## ordered Ga₀.₆Al₀.₄As(100) (Imm2), 8.1-Å-thick slab
PET-OMAD-S+D3(BJ) (machine-learned potential) results
surface formation energy: 1.0 J/m²

## cubic BaZrO3 (Pm-3m), As substituting for O, 8.33% As
DFT-PBE results
mean dopant-site bond length (CN = 2): 2.627 Å
ΔV/V (per-atom volumes): 10.64 %

## 2H-GaS, nanosheet, 3 ML
HSE06@PBE results
E_vac − E_VBM: 6.3 eV
experiment: GaS (P63/mmc): ionisation energy = 6.5 eV

## HLi₄P (I4₁/a)
DFT-PBEsol results
elastic stiffness coefficient c33: 78.84 GPa
elastic stiffness coefficient c44: 22.49 GPa
highest zone-center phonon frequency of the computed cell: 927.0 cm-1
ν_VRH: 0.307
polycrystalline P-wave velocity: 6.455 km s⁻¹
polycrystalline transverse sound velocity: 3.406 km s⁻¹

## HP3-S₂Si
PBE+D3 results
remark: doubtful: it includes the strain energy of another functional's geometry
formation energy per atom: -0.7 eV/atom
experiment: S2Si (Ibam): formation enthalpy = -250 kJ/mol (298 K, thermochemical tables)

## CaC2-type BaO₂(001), 6.8-Å-thick slab
DFT-r2SCAN results
average nearest-neighbor distance ⟨dNN⟩: 1.881 Å
distance between the top and bottom atomic planes of the slab: 4.919 Å
closest atom–atom distance: 1.502 Å

## Pt3S2Se4 (P-3m1)
GFN1-xTB (tight binding) results
average DOS within approximately ±0.4 eV of the Fermi level: 0.295 states/eV per atom

## HfOs(110) (Pm-3m), 11.4-Å-thick slab
DFT-PBEsol results
average nearest-neighbor distance ⟨dNN⟩: 2.734 Å
distance between the top and bottom atomic planes of the slab: 9.165 Å
closest atom–atom distance: 2.656 Å

## Ru(10-10), 11.6-Å-thick slab
DFT-PBEsol results
work function φ: 4.9 eV
experiment: work function = 4.6 eV (single crystal, (10-10) face, recommended from several methods)

## β-InSe, nanosheet, 2 ML
PBE+D3(BJ) results
cleavage energy: 0.3 J/m²

## Cl₆Cs₂PbSn (P4/mmm)
DFT-PBE results
formation energy per atom: -1.5 eV/atom

## ordered Ge₀.₂Si₀.₈ (R3m), neutral silicon antisite on the germanium site (Si_Ge) (site 2 of 2), 40 atoms per supercell
HSE06@PBE results
computed widest band gap in the vicinity of the Fermi level: 1.117 eV
computed ε(lowest unoccupied) − ε(highest occupied): 1.117 eV
experiment: Ge0.2Si0.8 (alloy, amorphous): optical gap = 1.62 eV (film, hydrogenated (a-Si1-xGex:H), glow discharge)

## In₂N₇Sc₄Y (Cm)
DFT-PBE results
remark: doubtful: it includes the strain energy of another functional's geometry
formation energy per atom: -1.2 eV/atom

## NbW (Cmme), (010) surface, 6.9 Å film
DFT-PBE results
work function φ: 4.7 eV

## fct FePt, gold-on-platinum substitution (Au_Pt), doped with 25% gold and biaxially strained by +1.6% in the (001) plane
DFT-PBE results
lattice parameter a: 2.767 Å
lattice parameter c: 3.765 Å
mean dopant-site bond length (CN = 12): 2.733 Å
ΔV/V (per-atom volumes): 1.526 %

## Br₂ITl₃(11-20) (P-6m2), 4.5-Å-thick slab
DFT-r2SCAN results
E_vac − E_VBM: 5.4 eV